GW (G₀W₀@PBE) gives rock-salt KI a calculated energy band gap of 6.22 eV. Measurements on it find a band gap of 6.0 eV (rocksalt).

HSE06@PBE gives BN (space group F-43m, No. 216) (under biaxial strain of +1.5% in the (001) plane) a calculated energy band gap of 5.44 eV. Experiment gives unstrained BN (cubic, F-43m) a band gap of 6.4 eV.

revTPSS gives Mo2CaAs2 (space group I4/mmm, No. 139) a calculated energy band gap of 0.00 eV.

HSE06@PBE gives wurtzite ZnO (under biaxial strain of -2.4% in the (0001) plane, other dimensions fixed) a calculated energy band gap of 2.67 eV. In experiments on unstrained ZnO (wurtzite, P63mc), the band gap is 3.2 eV.

r2SCAN meta-GGA gives body-centered cubic Li (under biaxial strain of +1.6% in the (001) plane, other dimensions fixed) a calculated energy band gap of 0.00 eV. In experiments on unstrained Li (bcc, Im-3m), the band gap is 0 eV (a metal, no gap).

WC gives ThCr2Si2-type Co2ScSi2 a calculated energy band gap of 0.00 eV.

GW (G₀W₀@PBE) predicts that antifluorite Na2Se (space group Fm-3m) (-0.5% biaxial strain in the (111) plane) has a calculated energy band gap of 3.57 eV.

PBEsol+SOC predicts that AlB2-type ZrB2 (space group P6/mmm) has a calculated energy band gap of 0.00 eV.

revPBE gives ordered AlAs0.5Sb0.5 (space group P-4m2, No. 115) (under biaxial strain of +1% in the (001) plane) a calculated energy band gap of 0.79 eV.

PBE+D3(BJ) gives Mg3SrO4 (space group Pm-3m, No. 221) a calculated energy band gap of 2.06 eV.

r2SCAN meta-GGA gives perovskite MgKF3 (space group Pm-3m, No. 221) (at 3 GPa) a calculated energy band gap of 8.56 eV.

GW (G₀W₀@PBE) predicts that zinc-blende SiGe (space group F-43m) (-1.5% biaxial strain in the (001) plane, other dimensions held) has a calculated energy band gap of 0.89 eV. In the lab, Si0.5Ge0.5 (alloy, amorphous) shows an optical gap of 1.43 eV (film, hydrogenated a-Si,Ge:H, about 50 at.% Ge, magnetron sputtered, Tauc plot).

HSE06@PBE predicts that AlB2N3 (space group I-4m2, No. 119) (under biaxial strain of -0.5% in the (100) plane) has a calculated energy band gap of 4.53 eV.

HSE06 hybrid DFT predicts that cubic InP (space group F-43m, No. 216) (uniaxially strained by -0.5% along [111]) has a calculated energy band gap of 1.31 eV. Experimentally, unstrained InP (F-43m) has a band gap of 1.34 eV (298 K).

vdW-DF-C09 predicts that 3R-CaSi2 (space group R-3m) has a calculated energy band gap of 0.00 eV. Measurements on CaSi2 (R-3m) find a band gap of 0 eV (3-layer polytype, metallic, no gap).

r2SCAN meta-GGA gives Ti2CGe MAX phase (uniaxially strained by -1.5% along [0001]) a calculated energy band gap of 0.00 eV. Measurements on unstrained Ti2CGe (P63/mmc) find a band gap of 0 eV (a metal, no gap).

DFT (PBE) gives Nb2Hf2C3 (space group I4/mmm) a calculated energy band gap of 0.00 eV.

DFT (PBE) gives YRbS2 (space group R-3m, No. 166) a calculated energy band gap of 2.27 eV. As measured, YRbS2 (R-3m) has a band gap of 4.04 eV (doped, band edge in photoluminescence excitation).

HSE06@PBE gives B2PN (space group Pmc21) a calculated energy band gap of 1.68 eV.

DFT (PBEsol) gives cubic BAs (space group F-43m) (-1.2% biaxial strain in the (001) plane) a calculated energy band gap of 0.92 eV. As measured, unstrained BAs (zincblende, F-43m) has a band gap of 1.82 eV.

PBE+D3(BJ) gives GaBNAs (space group P-6m2, No. 187) (under biaxial strain of +1% in the (0001) plane, other dimensions fixed) a calculated energy band gap of 0.00 eV.

HSEsol gives BaCu2S2 (space group I4/mmm) a calculated energy band gap of 1.26 eV. Experimentally, BaCu2S2 (α, Pnma) has a band gap of 2.3 eV.

WC predicts that marcasite-type FeSe2 (space group Pnnm, No. 58) (under biaxial strain of +1.2% in the (100) plane) has a calculated energy band gap of 0.42 eV. In the lab, unstrained FeSe2 (Pnnm) shows a band gap of 0.9 eV.

DFT (PBEsol) gives WC-type NbN (space group P-6m2, No. 187) (uniaxially strained by +2% along [11-20]) a calculated energy band gap of 0.00 eV. When unstrained NbN (phase not stated) is measured, the band gap is 0 eV (a metal, no gap).

HSE06@PBE gives ordered Mg0.5Zn0.5O (space group P3m1, No. 156) (under biaxial strain of +1.5% in the (0001) plane) a calculated energy band gap of 3.58 eV. As measured, Mg0.5Zn0.5O (alloy, P63mc) has a band gap of 4.5 eV (film).

r²SCAN+rVV10 predicts that WSrS4 (space group I41/a, No. 88) has a calculated energy band gap of 1.33 eV.

HSE06 hybrid DFT predicts that TiCl2 (space group Fm-3m, No. 225) has a calculated energy band gap of 3.19 eV.

HSE06@PBE predicts that InBN2 (space group P-4m2, No. 115) (under biaxial strain of -0.5% in the (110) plane) has a calculated energy band gap of 2.02 eV.

r²SCAN+rVV10 gives cubic CdF2 a calculated energy band gap of 3.70 eV. Measurements on it find a band gap of 8.0 eV (cubic fluorite).

HSE06@PBE gives antifluorite K2PtCl6 (space group Fm-3m) a calculated energy band gap of 3.12 eV.

DFT (PBEsol) predicts that face-centered cubic Pt (sheared by +1.2% between the [110] and [001] axes) has a calculated energy band gap of 0.00 eV. As measured, unstrained Pt (Fm-3m) has a band gap of 0 eV (a metal, no gap).

r²SCAN+rVV10 predicts that ordered Ga0.5Al0.5N (space group P4/mmm, No. 123) (uniaxially strained by +1.5% along [110]) has a calculated energy band gap of 1.61 eV.